We ran DFT-PBEsol on SiO2 (space group P6322, no. 182) and found that its average volume per atom is 15.9 Å^3/atom. As measured, SiO2 (P3221) has a volume of 12.57 Å³/atom (diffraction).